Simulation summary

CsTlCdTiO4 [I-4]
functional: DFT-HSE06
calculated band gap: 4.09 eV

(010) Hf3Se surface [Cmcm], film 10.2 angstroms in thickness
functional: DFT-r2SCAN
calculated band gap: 0.00 eV

(010) WRuCu2Al6 surface [Amm2], film 6.4 angstroms in thickness
functional: HISS+SOC
calculated band gap: 0.00 eV

Ta [P63/mmc]
functional: DFT-HSE06
calculated band gap: 0.00 eV
experiment: Ta (Im-3m): band gap 0 eV (a metal, no gap)

RbBrF6 [R-3m]
functional: DFT-HSE06
calculated band gap: 5.36 eV

ZrS2 [R-3m]
functional: N12
calculated band gap: 1.05 eV
experiment: ZrS2 (P-3m1): band gap 1.68 eV (n-type)

BaMgAg, (001) film, about 9 Å thick (on the ordered crystal's own axes)
functional: DFT-HSE06
calculated band gap: 0.00 eV

(010) Pb2SnSSe2 surface [Imm2], film 12.0 angstroms in thickness
functional: DFT-PBEsol
calculated band gap: 0.64 eV

(001) CsInBr3 surface [P-1], film 8.7 angstroms in thickness
functional: sX-LDA
calculated band gap: 3.40 eV

Li2UBr6 [P-31c], nanosheet, 1 layer thick
functional: HSE06+D3(BJ)
remark: not the ground state; doubtful
calculated band gap: 3.09 eV

MgHg2Se2S [P1]
functional: B3PW91
calculated band gap: 1.32 eV

BaYAs [I4/mmm]
functional: DFT-PBEsol
calculated band gap: 0.00 eV

PdAuAl4 [P4/mmm], (101) surface, 3.4 Å film
functional: DFT-PBEsol
calculated band gap: 0.00 eV

Pd2AuBi, (110) surface slab, approximately 9 Å thick
functional: DFT (LDA)
calculated band gap: 0.00 eV

Mg3Y2Au4, (10-10) surface slab, around 8 Å in thickness, indices relative to the ordered structure's axes
functional: DFT-HSE06
calculated band gap: 0.00 eV

CaCdO2 [P4/mmm]
functional: mBEEF
calculated band gap: 0.00 eV
experiment: Cd0.5Ca0.5O (alloy, Fm-3m): optical gap 2.83 eV

Ru5Ni2 [R-3m]
functional: r²SCAN+SOC
calculated band gap: 0.00 eV

(010) Sr2HfPbO6 surface [P21/c], film 5.9 angstroms in thickness
functional: vdW-DF-C09
calculated band gap: 1.89 eV

(110) AgP3O8 surface [C2/m], film 8.2 angstroms in thickness
functional: DFT-r2SCAN
calculated band gap: 3.68 eV

MgRhZn [Pm]
functional: DFT-PBEsol
calculated band gap: 0.00 eV

(010) Ca3YHf2As6 surface [C2/m], film 5.9 angstroms in thickness
functional: HSEsol
calculated band gap: 0.00 eV

Sc8RuCu2 [C2/m]
functional: DFT-HSE06
calculated band gap: 0.00 eV

Zr2TiPt4Si4 [Immm]
functional: HISS
calculated band gap: 0.00 eV

BeZn2STe2 [P63mc]
functional: PBEsol+D3
calculated band gap: 0.44 eV